PdNbRbAs<sub>2</sub> (I-4m2)
functional: DFT-r2SCAN
magnetization M: 0.00 μB/atom

indium(I) bromide (InBr) (Cmcm)
functional: DFT-r2SCAN
E<sub>form</sub>: -0.77 eV/atom
lab value: formation enthalpy = -41.9 kcal/mol, or -0.908 eV/atom (298 K)

Rh<sub>5</sub>TiScP<sub>2</sub> (P4/mmm)
functional: DFT-r2SCAN
solar absorptance of a flat surface: 40 %
Q<sub>LSP</sub> (−ε′/ε″) at 450 nm: 0.25
optical reflectance for 450 nm light: 61 %
difference in reflectivity between polarization directions at a wavelength of 450 nm: 1 points

Nb4C2PF2 (R3m)
functional: r²SCAN+rVV10
E<sub>form</sub>: -1.42 eV/atom

Mo<sub>11</sub>Nb<sub>4</sub> (I4/m)
functional: DFT-r2SCAN
E<sub>form</sub>: -0.10 eV/atom

As2Se3 (R-3m)
functional: DFT-HSE06
theoretical band gap: 0.81 eV
lab value: As2Se3 (P21/c): band gap = 1.99 eV (single crystal, 10 K, electroabsorption)

Ag<sub>2</sub>BaSiSe<sub>4</sub> (I-42m)
functional: DFT-r2SCAN
optical permittivity ε<sub>opt</sub>: 6.64

actinium oxyfluoride (AcOF) (R-3m)
functional: DFT-HSE06
theoretical minimum direct band gap: 5.88 eV